ZnRu4Ta3 (space group R-3m, rhombohedral)
functional: optB86b-vdW
density of states within about 0.2 eV of the Fermi level: 0.572 states/eV per atom

MnCoGe (space group I4mm)
functional: DFT (LDA)
density of states within about 0.2 eV of the Fermi level: 0.821 states/eV per atom
mean Fermi velocity: 2.423 10⁵ m/s
spin polarisation near the Fermi level: 36.63 %
largest spin moment on one atom: 1.625 μB
magnetocrystalline anisotropy (positive for an easy axis): 0.105 meV/atom
magnetocrystalline anisotropy per volume (positive for an easy axis): 1.496 MJ/m³
lab value: MnCoGe (hexagonal Ni2In-type, P63/mmc): ordered moment = 2.4 μB (for Mn, NMR)

Au3Mg4Ge (space group R-3m, rhombohedral)
functional: DFT (r2SCAN)
density of states within about 0.2 eV of the Fermi level: 0.270 states/eV per atom

Hf5TaVC3 (space group P3m1), at 1.5 GPa
functional: DFT-PBEsol
density of states within about 0.2 eV of the Fermi level: 0.582 states/eV per atom
spin polarisation near the Fermi level: -0.27 %
largest spin moment on one atom: 0.904 μB

Hg2PbTe3 (space group P-3m1, trigonal), at a pressure of 1 GPa
functional: hybrid DFT (HSE06)
density of states within about 0.2 eV of the Fermi level: 0.213 states/eV per atom

MoRu2Co (space group Pmm2)
functional: DFT (LDA)
density of states within about 0.2 eV of the Fermi level: 0.883 states/eV per atom

B19 IrW (space group Pmma, orthorhombic)
functional: WC
density of states within about 0.2 eV of the Fermi level: 0.608 states/eV per atom
mean Fermi velocity: 5.912 10⁵ m/s

Pt2Se3 (space group Cmcm, orthorhombic)
functional: DFT (r2SCAN)
density of states within about 0.2 eV of the Fermi level: 0.254 states/eV per atom

Ti4Mo (space group I4/m), +1.5% uniaxial strain along [100]
functional: DFT-PBEsol
density of states within about 0.2 eV of the Fermi level: 1.544 states/eV per atom
energy relative to the unstrained cell: 1.018 meV/atom
uniaxial stress, positive in tension: 1.632 GPa

LaZnGe2 (space group P21/m)
functional: DFT-PBEsol
density of states within about 0.2 eV of the Fermi level: 0.351 states/eV per atom

Hg4AgBa2Sb3 (space group P-4m2, tetragonal)
functional: DFT (r2SCAN)
remark: doubtful
density of states within about 0.2 eV of the Fermi level: 0.345 states/eV per atom

PtGe3Ni2Si3 (space group Amm2, orthorhombic)
functional: DFT (LDA)
density of states within about 0.2 eV of the Fermi level: 0.397 states/eV per atom